Calculated properties

At the PET-OMat-S (machine-learned potential) level, Al<sub>3</sub>Ga<sub>2</sub>N<sub>5</sub> [Imm2] shows a formation enthalpy of -1.1 eV atom⁻¹.
According to HSE06, InAl3P3Sb [P3m1] has an incompressibility of 74 GPa.
According to r2SCAN, trigonal AgC<sub>2</sub>N<sub>3</sub> [P3<sub>1</sub>21] (remark: doubtful: two programs disagree under PBEsol) has a lattice parameter a of 3.530 angstrom. Measurements on it find a = 3.599, c = 22.859 Å (single crystal, 293 K, single-crystal X-ray diffraction).
At the MACE-MPA-0 (machine-learned potential) level, AlW<sub>2</sub>Sb<sub>3</sub> [P-4m2] (remark: doubtful: the cell is unstable against strain in DFT) shows an incompressibility of 145 GPa.
At the rVV10 level, GeSe [I4/m] shows a lowest zone-center optical phonon frequency (negative if imaginary) of 30.05 cm^-1.
According to r2SCAN+D3(BJ), LaBr<sub>2</sub>I [R-3m] has a cell volume per atom of 34 Å³ per atom.
At the HISS level, Pb2CdSnS4 [Pmm2] shows a computed minimum direct band gap of 0.288 eV.
At the PBEsol level, TlTaF6 [Fm-3m] shows an elastic constant C<sub>44</sub> of 0.73 GPa and a Poisson's ratio ν<sub>H</sub> in the Hill approximation of 0.381.
According to CAM-B3LYP, ZnSr<sub>2</sub>BaSi<sub>2</sub>O<sub>8</sub> [P-3m1] has a cell volume per atom of 13 Å³ per atom.
At the BEEF-vdW level, Pt5Se6Te4 [P3m1] (at 0.5 GPa) shows a density of states within about 0.4 eV of the Fermi energy of 0.365 states/eV per atom.
According to HSE06, ScLuY<sub>6</sub>O<sub>2</sub> [Fm-3m] has a density of states within about 0.2 eV of the Fermi energy of 1.125 states/eV per atom.
According to PET-OMat-S (machine-learned potential), InAl5P4As2 [P3m1] has a lowest zone-center optical phonon frequency (negative if imaginary) of 38.56 cm^-1.
At the r2SCAN level, NbLuO<sub>4</sub> [P4/nbm] (remark: doubtful) shows a hole eff. mass (directional harmonic avg.) of 1.906 m_e.
According to r2SCAN+SOC, GaAg<sub>3</sub>Ba [I4mm] has a cell volume per atom of 24 Å³ per atom.
At the PBEsol level, Rb<sub>3</sub>CsH<sub>4</sub>Se<sub>4</sub> [P1] shows an electron effective mass of 0.33 m_e.
According to MGGAC, CsRbIn2O4 [I-4] has an electron effective mass of 0.38 m_e.
At the PBEsol level, YMg2SbO6 [R3] shows a cell volume per atom of 12 Å³ per atom.
At the rVV10 level, pyrophyllite dehydroxylate (Al<sub>2</sub>Si<sub>4</sub>O<sub>11</sub>) (-0.75% axial strain in the [010] direction) (remark: without LO-TO splitting) shows a highest Γ-point phonon frequency of 1081 cm^-1.
At the OFR2 level, LaCa<sub>2</sub>Si<sub>6</sub> [P6/mmm] shows a computed bandgap energy of 0.0 eV.
According to LDA+U, MgLiKTe<sub>2</sub> [P3m1] (remark: without LO-TO splitting) has a highest Γ-point phonon frequency of 319 cm^-1.
According to r2SCAN+rVV10, CuAcF<sub>6</sub> [C2/m] (at a pressure of 5 GPa) has a net magnetic moment μ of 0.0 μB per atom.
At the vdW-DF-cx level, Zr2PtAl3 [P3m1] (remark: doubtful: it includes the strain energy of another functional's geometry) shows a formation enthalpy of -0.3 eV atom⁻¹.
According to PBEsol, Hg<sub>3</sub>BeS<sub>2</sub>Te<sub>2</sub> [R3m] has a formation enthalpy of -0.2 eV atom⁻¹.
At the PBEsol level, Pd<sub>5</sub>Pt [P-6m2] shows a lowest zone-center optical phonon frequency (negative if imaginary) of 32.04 cm^-1, a basal-plane resistivity due to electron-phonon scattering at 300 K of 16.20 μΩ·cm, a phonon resistivity ρ<sub>ph</sub> parallel to c at T = 300 K of 23.64 μΩ·cm and a mean free path l<sub>e</sub> of conduction electrons at 300 K of 3.593 nm.
According to PET-OMat-S (machine-learned potential), Sr<sub>7</sub>BaGe<sub>16</sub> [Pm] has a lowest zone-center optical phonon frequency (negative if imaginary) of 22.75 cm^-1.
According to HSE06, Sb<sub>2</sub>SO<sub>6</sub> [C2/c] (-2.25% biaxial strain parallel to (010), zero out-of-plane strain) has a computed bandgap energy of 4.3 eV.
At the r2SCAN level, Cu<sub>3</sub>SrBaO<sub>5</sub> [Amm2] (biaxially strained by -2% in the (001) plane) shows a computed bandgap energy of 0.0 eV.
According to r2SCAN, Al<sub>3</sub>PAsSb [Cm] has an arithmetic mean of the Voigt and Reuss shear moduli of 42.29 GPa, a Hill-averaged Young's modulus of 106.2 GPa, a Poisson's ratio ν<sub>H</sub> in the Hill approximation of 0.256, a hardness (Vickers, empirical estimate) of 6.386 GPa and a longitudinal acoustic velocity (polycrystalline average) of 6.018 km/s.
According to r2SCAN, Mg2NiN2 [C2/m] has a density of states within about 0.2 eV of the Fermi energy of 0.132 states/eV per atom.
According to HISS+SOC, TaCo4Al5 [P4/mmm] has a density of states within about 0.2 eV of the Fermi energy of 0.230 states/eV per atom.
According to r2SCAN, GaAlInScN<sub>4</sub> [Cm] (remark: doubtful: the cell and its end members may not have kept one structure) has an energy of mixing ΔE<sub>mix</sub> (reference states: ScInAl<sub>2</sub>N<sub>4</sub> and ScInGa<sub>2</sub>N<sub>4</sub>, both in space group Cm) of 1.032 meV per atom.
At the WC level, Cu<sub>5</sub>Ge [R32] (biaxially strained by +2.4% in the (0001) plane) shows a density of states within about 0.2 eV of the Fermi energy of 0.309 states/eV per atom.